Simulation summary

## SnSeS4 (space group P2/m), 8 GPa
r2SCAN+rVV10 results
lattice constant a: 5.341 Å
lattice constant b: 3.546 Å
lattice constant c: 6.038 Å
density: 4.733 g/cm³
mean distance to the nearest neighbour: 2.493 Å
shortest distance from Sn to its first shell of neighbours: 2.522 Å

## ordered Zr0.75Ti0.25Se0.5Te1.5 (space group P2/m)
r2SCAN+D3(BJ) results
lattice constant a: 9.418 Å
lattice constant b: 3.883 Å
lattice constant c: 9.473 Å
density: 5.969 g/cm³
mean distance to the nearest neighbour: 2.759 Å
β of the conventional cell: 90.88 °

## CuGe2As3 (space group Cm)
r2SCAN results
lattice constant a: 6.880 Å
lattice constant b: 11.83 Å
lattice constant c: 3.969 Å
density: 5.455 g/cm³
mean distance to the nearest neighbour: 2.376 Å
mean distance from As to its 4 nearest neighbours: 2.429 Å

## CaMg2P2 (space group P-3m1)
r2SCAN results
lattice constant a: 4.228 Å
lattice constant c: 6.952 Å
density: 2.325 g/cm³
mean distance to the nearest neighbour: 2.651 Å

## IrSnTe4 (space group C2/m), +3% uniaxial deformation along [001]
r2SCAN results
lattice constant a: 13.24 Å
lattice constant b: 4.061 Å
lattice constant c: 7.453 Å
density: 7.867 g/cm³
mean distance to the nearest neighbour: 2.735 Å
shortest distance from Sn to its first shell of neighbours: 2.983 Å

## NiPt3Al8 (space group Pm-3m)
r2SCAN results
lattice constant a: 5.840 Å
density: 7.168 g/cm³
mean distance to the nearest neighbour: 2.477 Å

## MoCl6 (space group P-31m)
HSE06+D3 results
lattice constant a: 6.214 Å
lattice constant c: 5.695 Å
density: 2.691 g/cm³
mean distance to the nearest neighbour: 2.277 Å
shortest distance from Mo to its first shell of neighbours: 2.277 Å
longest distance from Mo to its first shell of neighbours: 2.277 Å

## BeZn3Te4 (space group I-42m), under biaxial strain of -1% in the (001) plane
r2SCAN results
lattice constant a: 5.942 Å
lattice constant c: 12.10 Å
density: 5.564 g/cm³
mean distance to the nearest neighbour: 2.526 Å
shortest distance from Te to its first shell of neighbours: 2.461 Å
longest distance from Te to its first shell of neighbours: 2.644 Å

## WTiMo2Te8 (space group Pmm2)
r2SCAN+rVV10 results
lattice constant a: 3.575 Å
lattice constant b: 14.03 Å
lattice constant c: 6.228 Å
density: 7.675 g/cm³
mean distance to the nearest neighbour: 2.729 Å
shortest distance from W to its first shell of neighbours: 2.729 Å

## In2Al4P3Sb3 (space group P3m1), under biaxial strain of -3% in the (11-20) plane
r2SCAN results
lattice constant a: 4.139 Å
lattice constant c: 20.11 Å
density: 4.319 g/cm³
mean distance to the nearest neighbour: 2.460 Å
shortest distance from Al to its first shell of neighbours: 2.326 Å
longest distance from Al to its first shell of neighbours: 2.613 Å

## AgInSnTe4 (space group I-4)
HSE06 results
lattice constant a: 6.325 Å
lattice constant c: 12.33 Å
density: 5.735 g/cm³
mean distance to the nearest neighbour: 2.786 Å
mean distance from Te to its 3 nearest neighbours: 2.805 Å

## Au2CuSbSe4 (space group I-42m), at 0.5 GPa
r2SCAN results
lattice constant a: 5.803 Å
lattice constant c: 12.01 Å
density: 7.352 g/cm³
mean distance to the nearest neighbour: 2.470 Å
shortest distance from Cu to its first shell of neighbours: 2.394 Å
longest distance from Cu to its first shell of neighbours: 2.394 Å

## ordered CsAcSe0.5S1.5 (space group Pm), -0.8% uniaxial deformation along [100]
r2SCAN results
lattice constant a: 7.759 Å
lattice constant b: 4.526 Å
lattice constant c: 8.626 Å
density: 5.149 g/cm³
mean distance to the nearest neighbour: 3.171 Å
shortest distance from Ac to its first shell of neighbours: 3.010 Å

## Ce3YO (space group Pm-3m), at 0.5 GPa
PBEsol results
lattice constant a: 4.848 Å
density: 7.654 g/cm³
mean distance to the nearest neighbour: 2.625 Å
mean distance from the Ce site to its 2 nearest neighbours: 2.424 Å

## Ga2IBr (space group C2/m)
rVV10 results
lattice constant a: 9.014 Å
lattice constant b: 4.696 Å
lattice constant c: 13.76 Å
density: 4.089 g/cm³
mean distance to the nearest neighbour: 2.606 Å
β of the conventional cell: 105.0 °

## Ba2Au (space group P-3m1)
r2SCAN results
lattice constant a: 4.762 Å
lattice constant c: 7.719 Å
density: 5.167 g/cm³
mean distance to the nearest neighbour: 3.267 Å
mean distance from Ba to its 3 nearest neighbours: 3.267 Å

## LaAuSO2 (space group P21), -3.6% biaxial strain in the (001) plane
HSE06 results
lattice constant a: 3.901 Å
lattice constant b: 6.597 Å
lattice constant c: 7.719 Å
density: 6.824 g/cm³
mean distance to the nearest neighbour: 2.121 Å
shortest distance from S to its first shell of neighbours: 2.318 Å

## MgHgZnSe3 (space group P3m1), under biaxial strain of -2% in the (11-20) plane
HSE06 results
lattice constant a: 4.165 Å
lattice constant c: 10.08 Å
density: 5.673 g/cm³
mean distance to the nearest neighbour: 2.514 Å
shortest distance from Se to its first shell of neighbours: 2.442 Å
longest distance from Se to its first shell of neighbours: 2.635 Å

## ordered Mg0.75Zn0.25O (space group Pmm2), under biaxial strain of -1.5% in the (001) plane
r2SCAN results
lattice constant a: 3.427 Å
lattice constant b: 4.156 Å
lattice constant c: 6.123 Å
density: 3.852 g/cm³
mean distance to the nearest neighbour: 2.005 Å
shortest distance from Mg to its first shell of neighbours: 1.993 Å

## LiNbO3-type zinc metagermanate
r2SCAN results
lattice constant a: 5.026 Å
lattice constant c: 13.07 Å
density: 6.482 g/cm³
mean distance to the nearest neighbour: 1.897 Å

## PdF3 (space group R-3c)
r2SCAN results
lattice constant a: 5.095 Å
lattice constant c: 14.15 Å
density: 5.120 g/cm³
mean distance to the nearest neighbour: 2.007 Å
shortest distance from Pd to its first shell of neighbours: 2.007 Å
longest distance from Pd to its first shell of neighbours: 2.007 Å
observed: a = 5.009, c = 14.118 Å (PdF3 type)

## SiSSe (space group C2/m), under biaxial strain of -4.5% in the (001) plane
HSE06+D3 results
lattice constant a: 11.29 Å
lattice constant b: 5.438 Å
density: 2.972 g/cm³
mean distance to the nearest neighbour: 2.161 Å
shortest distance from S to its first shell of neighbours: 2.116 Å
longest distance from S to its first shell of neighbours: 2.116 Å
observed: unstrained SiSSe (phase not stated): density = 2.67 g/cm³ (orthorhombic, shock-synthesised, X-ray density)

## scheelite-type barium tungstate (space group I41/a), under biaxial strain of -1% in the (001) plane
r2SCAN results
lattice constant a: 5.588 Å
lattice constant c: 12.82 Å
density: 6.393 g/cm³
mean distance to the nearest neighbour: 1.944 Å
shortest distance from Ba to its first shell of neighbours: 2.751 Å
longest distance from Ba to its first shell of neighbours: 2.763 Å
observed: unstrained BaWO4 (tetragonal, I41/a): a = 5.64, c = 12.7 Å, density = 6.4 g/cm³

## CaRhGe3 (space group I4mm)
r2SCAN results
lattice constant a: 4.382 Å
lattice constant c: 10.05 Å
density: 6.209 g/cm³
mean distance to the nearest neighbour: 2.570 Å

## NiAs-type SnCu, under biaxial strain of -1% in the (0001) plane
r2SCAN results
lattice constant a: 4.097 Å
lattice constant c: 5.052 Å
density: 8.242 g/cm³
mean distance to the nearest neighbour: 2.604 Å
shortest distance from Sn to its first shell of neighbours: 2.681 Å
longest distance from Sn to its first shell of neighbours: 2.681 Å
observed: unstrained SnCu (NiAs type, P63/mmc): a = 4.198, c = 5.096 Å

## RbK2TlBr4 (space group P2/m), under biaxial strain of +2.4% in the (001) plane
r2SCAN results
lattice constant a: 8.389 Å
lattice constant b: 4.848 Å
lattice constant c: 8.047 Å
density: 3.721 g/cm³
mean distance to the nearest neighbour: 3.345 Å
shortest distance from Rb to its first shell of neighbours: 3.429 Å

## Si7C (space group P-4m2), under biaxial strain of -1.6% in the (110) plane
r2SCAN results
lattice constant a: 3.641 Å
lattice constant c: 10.26 Å
density: 2.547 g/cm³
mean distance to the nearest neighbour: 2.202 Å
shortest distance from Si to its first shell of neighbours: 2.061 Å
longest distance from Si to its first shell of neighbours: 2.292 Å

## K5AgO2Po (space group P4/mmm)
r2SCAN results
lattice constant a: 5.409 Å
lattice constant c: 9.385 Å
density: 3.292 g/cm³
mean distance to the nearest neighbour: 2.580 Å

## tetragonal thallium indium ditelluride, 1.5 GPa
r2SCAN results
lattice constant a: 8.466 Å
lattice constant c: 7.192 Å
density: 7.402 g/cm³
mean distance to the nearest neighbour: 3.011 Å
shortest distance from In to its first shell of neighbours: 2.819 Å
longest distance from In to its first shell of neighbours: 2.819 Å
observed: TlInTe2 (I4/mcm) at ambient pressure: a = 8.494 Å

## MoAu5 (space group C2/m)
r2SCAN results
lattice constant a: 4.943 Å
lattice constant b: 8.574 Å
lattice constant c: 4.983 Å
density: 17.29 g/cm³
mean distance to the nearest neighbour: 2.823 Å
mean distance from Mo to its 12 nearest neighbours: 2.908 Å

## MgZn2O3 (space group P3m1)
r2SCAN results
lattice constant a: 3.227 Å
lattice constant c: 7.875 Å
density: 4.747 g/cm³
mean distance to the nearest neighbour: 1.969 Å

## Ta5Pt (space group C2/m), under biaxial strain of -0.75% in the (100) plane
r2SCAN results
lattice constant a: 10.32 Å
lattice constant b: 3.347 Å
lattice constant c: 6.353 Å
density: 17.55 g/cm³
mean distance to the nearest neighbour: 2.814 Å
shortest distance from Ta to its first shell of neighbours: 2.813 Å